DFT-HSE06 run on orthorhombic SiSe2 in Ibam finished: theoretical least direct gap = 2.86 eV
DFT-HSE06 run on BaLa8CoSi6O26 in P3 finished: theoretical least direct gap = 5.12 eV
DFT-HSE06 run on ordered In0.75Ga0.25N in Cm, No. 8 finished: theoretical least direct gap = 1.06 eV, density = 6.79 g/cm³, energy above competing phases = 102 meV/atom
DFT-HSE06 run on SiSeS in P21/c finished: theoretical least direct gap = 3.95 eV, theoretical band gap with spin-orbit coupling = 3.84 eV
DFT-HSE06 run on La3BiO6 in P21/m, No. 11 finished: theoretical least direct gap = 4.21 eV
DFT-HSE06 run on Mg3Al2Se6 in R3, No. 146 finished: theoretical least direct gap = 3.19 eV
DFT-HSE06 run on CaLa2Te4 in I-42d, No. 122 finished: theoretical least direct gap = 1.85 eV
DFT-HSE06 run on RbMgBO3 in P213 finished: theoretical least direct gap = 6.34 eV
DFT-HSE06 run on K2ZnTe2 in P-4m2 finished: theoretical least direct gap = 1.54 eV; vs measured: K2ZnTe2 (Ibam): band gap = 3.0 eV (powder, optical)
DFT-HSE06 run on AgIn3As2Se2 in P-4m2, No. 115 finished: theoretical least direct gap = 0.49 eV, theoretical band gap with spin-orbit coupling = 0.40 eV
DFT-HSE06 run on Ba3Ga2O5F2 in I4/mmm, No. 139 finished: theoretical least direct gap = 3.92 eV
DFT-HSE06 run on K2Na2ZnP2 in R-3m, No. 166 finished: theoretical least direct gap = 1.78 eV
DFT-HSE06 run on CaB2C4 in Amm2 finished: theoretical least direct gap = 0.33 eV
DFT-HSE06 run on orthorhombic YMnO3 finished: theoretical least direct gap = 2.89 eV, theoretical band gap with spin-orbit coupling = 2.72 eV; vs measured: YMnO3 (P63cm): optical gap = 1.35 eV (powder, absorption edge); YMnO3 (hexagonal, P63cm): optical gap = 1.28 eV (single crystal, 298 K, absorption edge)
HSE06+D3 run on C7H4OClF in P21/c, No. 14 finished: theoretical least direct gap = 4.35 eV, density = 1.58 g/cm³, energy above competing phases = 281 meV/atom
r2SCAN+U run on olivine FePO4 finished: theoretical least direct gap = 2.77 eV
DFT-HSE06 run on MgCrO4 in Cmcm, No. 63 finished: theoretical least direct gap = 3.87 eV
DFT-HSE06 run on Cs2CoF5 in P4/mmm, No. 123 finished: theoretical least direct gap = 4.12 eV, density = 3.94 g/cm³, energy above competing phases = -20 meV/atom
DFT-HSE06 run on Te2Se in P63mc finished: theoretical least direct gap = 0.66 eV
DFT-HSE06 run on xenotime-type ScPO4 finished: theoretical least direct gap = 6.99 eV
DFT-HSE06 run on LiAsO3 in R3c, No. 161 finished: theoretical least direct gap = 3.50 eV
DFT-r2SCAN run on zinc-blende BeSe finished: theoretical least direct gap = 5.04 eV; vs measured: smallest direct gap = 5.5 eV (zincblende, direct gap at zone centre)
DFT-HSE06 run on ordered CdGe0.5Si0.5As2 in I-4, No. 82 finished: theoretical least direct gap = 0.93 eV
DFT-HSE06 run on Sr2AuSb in Fm-3m, No. 225 finished: theoretical least direct gap = 0.98 eV, theoretical band gap with spin-orbit coupling = 0.71 eV